## Nb3CrC4 [Pm-3m, #221], -1% biaxial strain parallel to (001)
LDA (VWN) results
computed electronic band gap: 0.00 eV

## cubic BAs [F-43m], +1% biaxial strain in the (110) plane
GFN1-xTB (tight binding) results
computed electronic band gap: 1.19 eV
expt.: unstrained BAs (zincblende, F-43m): band gap 1.82 eV

## Cs3Bi3Se5S [Cm, #8]
HSE06 results
computed electronic band gap: 1.61 eV

## CoNi2Ga3 [P4/mmm]
r2SCAN+rVV10 results
computed electronic band gap: 0.00 eV

## SnSi3O8 [C2/m, #12]
LDA results
computed electronic band gap: 3.67 eV

## Mg7Se2Te5 [R3m, #160]
CAM-B3LYP results
remark: doubtful: the k-mesh, or the interpolation on it, may be too coarse
computed electronic band gap: 7.75 eV

## Nb2W5 [R-3m, #166], +1% biaxial strain parallel to (0001)
rev-vdW-DF2 results
computed electronic band gap: 0.00 eV

## CdMn2NAs [Cmcm, #63]
HSE06 results
computed electronic band gap: 0.00 eV

## SrMoF6 [I4/m, #87], ε_[110] = -2%, uniaxial
r2SCAN results
remark: doubtful: the cells may differ in a second way, such as a distortion that only some of them made, so their differences needn't come from the stated change
computed electronic band gap: 0.58 eV

## Sc6Sn2N [Fm-3m]
HSE06 results
computed electronic band gap: 0.00 eV

## AlGeO3 [P-31m], at 5 GPa
PBEsol results
computed electronic band gap: 3.65 eV

## L12 Au3Cu, ε_[111] = -3%, uniaxial
HSE06 results
computed electronic band gap: 0.00 eV
expt.: unstrained Au3Cu (ordered L1_2, Pm-3m): band gap 0 eV (metallic, no gap)

## Ti3ZrRu4 [Pmmm, #47], cell parameters taken from Ti3NbRu4
PBEsol results
computed electronic band gap: 0.00 eV

## AlBP2 [P-4m2, #115], ε_[110] = -1%, uniaxial
r2SCAN0 results
computed electronic band gap: 2.08 eV

## K3BO3 [P6_3/m, #176]
HISS results
computed electronic band gap: 3.31 eV

## PdAu [R-3m, #166]
r2SCAN+D3(BJ)-ATM results
computed electronic band gap: 0.00 eV

## Sc6Ni2PdZn3 [Cmmm]
r2SCAN results
computed electronic band gap: 0.00 eV

## Ca2Sn [Fm-3m, #225], cell parameters taken from Ca2Ge
HSE06 results
computed electronic band gap: 0.97 eV
expt.: unstrained Ca2Sn (Pnma): band gap 0.9 eV (298 K, from conductivity slope or optical absorption edge, not stated which)

## HfTa2W3 [Amm2, #38], cell parameters taken from TiTa2W3
AM05 results
computed electronic band gap: 0.00 eV

## GaAlAs2 [Pmm2, #25]
r2SCAN results
computed electronic band gap: 1.63 eV

## Co4Si3Ge5 [P-43m]
r2SCAN results
computed electronic band gap: 0.00 eV

## RhPd [I41/amd]
HSE06 results
computed electronic band gap: 0.00 eV

## AgAuAs2O4 [Pm, #6]
optB88-vdW results
computed electronic band gap: 1.25 eV

## chalcopyrite CuInTe2, -1% biaxial strain parallel to (110)
HSE06 results
computed electronic band gap: 1.03 eV
expt.: unstrained CuInTe2 (I-42d): band gap 0.96 eV